Computed values

lithium scandium tetrafluoride (space group R-3m, #166), at 1.5 GPa by BLYP => atomic volume 11.5 Å3/atom
CoFe2Ni (space group R-3m, #166) by PBEsol => atomic volume 10.8 Å3/atom
NbO4V (space group Cmmm, #65), (010) plane strained biaxially by +2% by CHGNet 0.3.0 (machine-learned potential) => atomic volume 11.8 Å3/atom
Bi2Mg2Sr (space group P-3m1, #164), uniaxial strain ∥ [11-20]: +2.4% by LAK => atomic volume 34.0 Å3/atom
B2 CaTl by PBE => atomic volume 29.8 Å3/atom [experiment: volume = 28.47 Å³/atom (diffraction)]
ordered In0.5Al0.5P0.5As0.5 (space group R3m, #160) by MACE-MPA-0 (machine-learned potential) => atomic volume 24.9 Å3/atom
ordered Si0.5Ge0.5 (space group P-6m2, #187), uniaxial strain ∥ [11-20]: +1.6% by PET-OMat-S (machine-learned potential) => atomic volume 22.2 Å3/atom
ordered W0.75Mo0.25SeTe (space group Pm, #6), uniaxial strain ∥ [100]: -1.2% by rev-vdW-DF2 => atomic volume 23.0 Å3/atom
strontium zirconium selenide (space group P6_3/mmc, #194), at 1.5 GPa by PBEsol => atomic volume 25.5 Å3/atom
indium phosphide by PBE => atomic volume 26.5 Å3/atom [experiment: volume = 25.41 Å³/atom (diffraction)]
AgAuIn (space group P6_3/mmc, #194) by SevenNet-0 (machine-learned potential) => atomic volume 19.6 Å3/atom
Al2ScInN4 (space group P2/m) by rSCAN => atomic volume 10.1 Å3/atom
C2Cs2Pt (space group P-3m1, #164) by PBE => atomic volume 30.2 Å3/atom [experiment: volume = 28.71 Å³/atom (diffraction)]
GeMg2O6Ti (space group R3, #146) by SevenNet-l3i5 (machine-learned potential) => atomic volume 10.3 Å3/atom
Mo2ReTe8Ti (space group P-6m2, #187), at 2 GPa by rev-vdW-DF2 => atomic volume 24.8 Å3/atom
PdPtSi2 (space group Pmn2_1, #31), (100) plane strained biaxially by +2.4% by MACE-MPA-0 (machine-learned potential) => atomic volume 15.2 Å3/atom